1. Br12Cs4KMg3 (Im-3m): r2SCAN+rVV10 atomic volume 33.4 Å³ per atom
2. AmRbS2 (P6_3/mmc): r2SCAN+rVV10 atomic volume 28.2 Å³ per atom
3. CrEr2S4 (Pca2_1): r2SCAN atomic volume 20.8 Å³ per atom; vs experiment: volume = 21.09 Å³/atom (diffraction)
4. DyPd2Ge2 (I4/mmm): r2SCAN atomic volume 18.1 Å³ per atom
5. MoO12Rb2U3 (C2/m): r2SCAN+U atomic volume 18.2 Å³ per atom
6. Au2Ti3V3 (R32): r2SCAN atomic volume 15.6 Å³ per atom
7. BaP2Pt2Y (P-3m1): r2SCAN atomic volume 21.5 Å³ per atom
8. Eu3Pb13Rh4 (Pm-3n): r2SCAN atomic volume 25.9 Å³ per atom